{"compound": "CoNi2Se4", "space_group": "No. 12", "system": "ε_biax = +0.5% in the (010) plane", "method": "r2SCAN meta-GGA", "computed band gap [eV]": 0.00}
{"compound": "CrInF6", "space_group": "No. 148", "method": "LDA+U", "electron effective mass [m_0]": 1.82}
{"compound": "ordered Mg2Sn0.5Si0.5O4", "space_group": "No. 156", "system": "+2% strain along the [1-100] axis, no transverse cell relaxation", "method": "HSE03", "computed smallest valence-to-conduction band gap at the same k-point [eV]": 4.426}
{"compound": "C22H12N2O2S", "space_group": "P-1", "system": "at 4 GPa", "method": "rev-vdW-DF2", "hole effective mass (harmonic mean over directions) [m_0]": 2.821}
{"compound": "YTiGe", "space_group": "No. 129", "method": "r2SCAN meta-GGA", "formation energy per atom [eV per atom]": -0.80}
{"compound": "MoCo2Ti", "space_group": "I4/mmm", "system": "at 5 GPa", "method": "GGA-PBEsol", "D(E) averaged from about 0.2 eV below to about 0.2 eV above EF [states/eV per atom]": 1.080, "average Fermi velocity [10⁵ m/s]": 3.469}
{"compound": "MgGeN2", "space_group": "No. 8", "method": "GGA-PBEsol", "remark": "without LO-TO splitting", "maximum zone-center phonon frequency (no LO-TO splitting) [cm^-1]": 789}
{"compound": "BaMgAu", "space_group": "No. 189", "system": "+3% uniaxial strain parallel to [11-20]", "method": "GGA-PBEsol", "remark": "doubtful: the cells may differ in a second way, such as a distortion that only some of them made, so their differences needn't come from the stated change", "D(E) averaged from about 0.2 eV below to about 0.2 eV above EF [states/eV per atom]": 0.755}
{"compound": "C5H4N2Se2", "space_group": "No. 11", "system": "ε_biax = +2% in the (010) plane", "method": "r²SCAN+D3(BJ)", "distance from hydrogen to the furthest atom in its first coordination sphere [Å]": 1.085, "lattice strain perpendicular to the (010) planes [%]": -0.803}
{"compound": "Nb2Fe2In", "space_group": "No. 127", "method": "BEEF-vdW", "formation energy per atom [eV per atom]": 0.05}
{"compound": "InBi", "space_group": "No. 129", "system": "ε_biax = -3.6% in the (100) plane", "method": "MS0", "atomic volume [Å^3/atom]": 28.7, "measured": "unstrained InBi (P4/nmm): volume 29.88 Å³/atom (diffraction)"}
{"compound": "monoclinic CBr4", "space_group": "C2/c", "system": "at 8 GPa", "method": "rVV10", "atomic volume [Å^3/atom]": 21.9, "measured": "CBr4 (C2/c) at ambient pressure: volume 31.88 Å³/atom (diffraction)"}
{"compound": "Fe7Co5PtNi", "space_group": "No. 99", "method": "PET-OMat-S (machine-learned potential)", "remark": "without LO-TO splitting", "maximum zone-center phonon frequency (no LO-TO splitting) [cm^-1]": 267}
{"compound": "tetragonal YC2", "space_group": "I4/mmm", "method": "r²SCAN+D3(BJ)+SOC", "atomic volume [Å^3/atom]": 13.8, "measured": "volume 13.95 Å³/atom (diffraction)"}
{"compound": "La2IrO5", "space_group": "No. 87", "system": "P = 5 GPa", "method": "r2SCAN meta-GGA", "atomic volume [Å^3/atom]": 14.3}
{"compound": "KLuS2", "space_group": "R-3m", "method": "TASK", "computed band gap [eV]": 3.59, "measured": "optical gap 4.03 eV (at room temperature, by photoluminescence excitation, on Eu-doped single-crystalline platelets)"}
{"compound": "HfSn2S2Se4", "space_group": "No. 156", "method": "rev-vdW-DF2", "remark": "without LO-TO splitting", "maximum zone-center phonon frequency (no LO-TO splitting) [cm^-1]": 310}
{"compound": "Lu3ScHfN4", "space_group": "No. 8", "method": "WC", "D(E) averaged from about 0.2 eV below to about 0.2 eV above EF [states/eV per atom]": 0.300}
{"compound": "Sr2Ca2Sb2S", "space_group": "No. 139", "method": "r2SCAN meta-GGA", "electron effective mass [m_0]": 0.28}
{"compound": "Sc2RuNi", "space_group": "No. 225", "method": "HSE06 hybrid DFT", "D(E) averaged from about 0.2 eV below to about 0.2 eV above EF [states/eV per atom]": 0.252, "average Fermi velocity [10⁵ m/s]": 6.554}
{"compound": "Ba2SrI6", "space_group": "No. 189", "method": "SevenNet-l3i5 (machine-learned potential)", "atomic volume [Å^3/atom]": 41.7}
{"compound": "BaSr2Ti3O9", "space_group": "P-3m1", "method": "r2SCAN meta-GGA", "atomic volume [Å^3/atom]": 12.3}
{"compound": "Ni10Au2In3Bi", "space_group": "No. 47", "method": "r2SCAN meta-GGA", "D(E) averaged from about 0.4 eV below to about 0.4 eV above EF [states/eV per atom]": 0.784}
{"compound": "KBaP", "space_group": "F-43m", "method": "CAM-B3LYP", "Voigt-Reuss-Hill Poisson ratio ν_VRH": 0.279, "vL (polycrystal) [km s⁻¹]": 3.848, "isotropic aggregate VS [km s⁻¹]": 2.131, "Debye characteristic temperature from elastic data [K]": 211.0}
{"compound": "PbSnTe2", "space_group": "No. 2", "system": "P-1 configuration", "method": "rev-vdW-DF2", "formation energy per atom [eV per atom]": -0.31}
{"compound": "W3TiC2Ge2", "space_group": "No. 156", "method": "GGA-PBEsol", "elastic constant C33 [GPa]": 319.4, "elastic constant C44 [GPa]": 148.3, "Voigt-Reuss-Hill Poisson ratio ν_VRH": 0.311, "vL (polycrystal) [km s⁻¹]": 5.408, "isotropic aggregate VS [km s⁻¹]": 2.833, "Debye characteristic temperature from elastic data [K]": 400.5}
{"compound": "Ne", "space_group": "No. 194", "method": "rVV10", "remark": "doubtful: two programs disagree under rVV10", "hole effective mass (harmonic mean over directions) [m_0]": 6.059}
{"compound": "BiTlSeTe", "space_group": "P-6m2", "method": "GGA-PBEsol", "Debye characteristic temperature from elastic data [K]": 156.1}
{"compound": "TaW3S5Te3", "space_group": "No. 156", "system": "ε_biax = -1.5% in the (0001) plane", "method": "rMS-RPBEl", "D(E) averaged from about 0.4 eV below to about 0.4 eV above EF [states/eV per atom]": 0.237}
{"compound": "Cu6ZnO8", "space_group": "Fm-3m", "system": "-1% uniaxial strain along [111]", "method": "r2SCAN meta-GGA", "computed band gap [eV]": 0.00}
{"compound": "Pb2TeS", "space_group": "P4/mmm", "method": "r2SCAN meta-GGA", "minimum optical phonon frequency ω_min at the Γ point (imaginary modes negative) [cm^-1]": -88.83}
{"compound": "BaHfTa2O8", "space_group": "No. 164", "method": "r2SCAN meta-GGA", "formation energy per atom [eV per atom]": -3.30}